Formula; Space group; Case; Functional; Remark; Volume [Å³/atom]; measured
tetragonal Ruddlesden-Popper Sr₃Hf₂O₇; I4/mmm; -; SevenNet-0 (machine-learned potential); -; 15.0; -
CuAlTi2O6; R3; -; MACE-MPA-0+D3(BJ) (machine-learned potential); -; 9.9; -
ScLuAl2O6; P-3m1; at 5 GPa; MACE-MPA-0+D3(BJ) (machine-learned potential); -; 10.5; -
MoVN₂; P4/mmm; at 2.5 GPa; PET-MAD-S 1.6 (machine-learned potential); -; 9.4; -
Ba₂SnZrO₆; P4/mmm; -; DFT (PBEsol); -; 14.4; -
MgSiO₃; C2/m; -1% biaxial strain in the (001) plane; MACE-MPA-0 (machine-learned potential); -; 9.3; unstrained MgSiO3 (Pbca): volume = 10.39 Å³/atom (diffraction)
TaWSSe₃; P3m1; -0.75% biaxial strain in the (0001) plane; r²SCAN+rVV10; -; 20.5; -
cubic perovskite SrSnO₃; -; -; MACE-MPA-0 (machine-learned potential); -; 13.9; SrSnO3 (Pnma): volume = 13.07 Å³/atom (diffraction)
Sc3CoBC3; Cm; -1.5% uniaxial strain along [100]; PET-OMat-S (machine-learned potential); -; 11.5; -
ordered KNaSi₀.₂₅Ge₀.₇₅As₂; C2; -; PET-OMat-S (machine-learned potential); -; 29.0; -
B19 MoIr; Pmma; +1% uniaxial strain along [010]; SevenNet-0 (machine-learned potential); -; 15.1; unstrained MoIr (Pmma): volume = 14.64 Å³/atom (diffraction)
YLu₂F₉; P3̄m1; +1% uniaxial strain along [11-20]; SevenNet-l3i5 (machine-learned potential); -; 14.3; -
Y₂CdO₄; I4/mmm; at 4 GPa; DFT (PBEsol); -; 13.1; -
AlYO₃; P3m1; -; PET-OMat-S (machine-learned potential); -; 12.7; AlYO3 (P63/mmc): volume = 12.34 Å³/atom (diffraction)
Janus SnSSe; P3m1; -; PBE+D3(BJ); -; 24.0; -
NbWS₄; P6̄m2; -; optB88-vdW; -; 18.9; -
ordered Hf₀.₂₅Zr₀.₅Ti₀.₂₅O₂; C2/m; -; SevenNet-l3i5 (machine-learned potential); -; 12.5; -
BaSrZr2O6; Pmm2; -3% uniaxial strain along [100]; PET-OMat-S (machine-learned potential); -; 14.7; -
Fe₂Co₂Ni; C2/m; at 5 GPa; SevenNet-0 (machine-learned potential); -; 10.5; -
IrCu; P4/mmm; -; DFT (r2SCAN); -; 13.1; -
t-ZrO₂; -; -3% uniaxial strain along [001]; PET-OMat-S (machine-learned potential); -; 11.3; unstrained ZrO2 (P42/nmc): volume = 11.16 Å³/atom (diffraction)
HfZrTiGeO₈; I4̄; +2% biaxial strain in the (001) plane; PET-OMAD-S (machine-learned potential); -; 10.7; -
LuFe₂O₄; C2/m; +2% biaxial strain in the (001) plane; MACE-MPA-0 (machine-learned potential); -; 13.2; unstrained LuFe2O4 (R-3m): volume = 12.34 Å³/atom (diffraction)
InAs; Pa3̄; -; CHGNet 0.3.0 (machine-learned potential); -; 27.0; InAs (F-43m): volume = 27.79 Å³/atom (diffraction)
S; P3₁21; -; PET-MAD-S 1.6 (machine-learned potential); doubtful: it relaxed to a cell whose proportions differ from the given one's by over 8%; 27.6; S (Fddd): volume = 25.52 Å³/atom (diffraction)
Fe₄PtNi₃; P4/mmm; -; PET-OMat-S (machine-learned potential); -; 11.9; -
MgS; P6₃mc; -; SevenNet-0+D3(BJ) (machine-learned potential); -; 22.2; MgS (Fm-3m): volume = 17.61 Å³/atom (diffraction)
ordered YIn₀.₅Ga₀.₅O₃; P6̄m2; at 6 GPa; MS2; -; 12.8; -
PtNi3; P2/m; -; revTPSS; -; 11.9; -
AlTaO₄; P2/c; -; MACE-MPA-0 (machine-learned potential); -; 10.4; AlTaO4 (C2/m): volume = 11.73 Å³/atom (diffraction)
NiSe; P42/mmc; -; PET-OMAD-S (machine-learned potential); -; 17.9; NiSe (P63/mmc): volume = 15.51 Å³/atom (diffraction)
ordered Na₀.₅Li₀.₅Cl; P4/mmm; -; PET-OMat-S (machine-learned potential); -; 20.4; -